First-principles data

Bi5Cl4I4La3O8 [P4mm, no. 99] / r²SCAN+rVV10 / magnetic moment per atom: 0.00 μB/atom
Mg11Ni24O36V [Cmmm, no. 65] / r²SCANh / calculated density: 5.84 g cm⁻³ / E_compound − E_competing phases: 18 meV per atom
BaPd2Si2 [P4/mmm], (111) surface / r2SCAN meta-GGA / E_surf: 0.78 J/m²
NiO [Fm-3m] / HSE06 hybrid DFT / calculated min. direct gap: 5.02 eV [measured: NiO (R-3m): band gap = 4.0 eV (powder, O K-edge x-ray emission and absorption)]
As4BeGe2Hg [I-4, no. 82] / HSE06 hybrid DFT / calculated min. direct gap: 0.89 eV
Al2O6W [P-31m, no. 162] / r2SCAN meta-GGA / cell volume per atom: 9.3 Å^3/atom
C4GeSi3 [Pmn21, no. 31], (010)-oriented surface / r²SCAN+rVV10 / ionization potential: 5.59 eV
AsBe2P3Si2 [C2, no. 5] / r2SCAN meta-GGA / cell volume per atom: 17.2 Å^3/atom
ZrAg6Al2 [I4/mmm] / DFT (PBEsol) / calculated density: 8.64 g cm⁻³ / E_compound − E_competing phases: 49 meV per atom / DOS at the Fermi level: 0.33 per eV per atom
lead-tin yellow type I (Pb2SnO4) [P42/mbc, no. 135], (111)-oriented surface / r2SCAN meta-GGA / ionization potential: 5.50 eV
CsLa3SnTe3 [P21/m], (001) surface / r2SCAN meta-GGA / E_surf: 0.33 J/m²
Ru2NbGe [I4/mmm] / r2SCAN meta-GGA / cell volume per atom: 14.7 Å^3/atom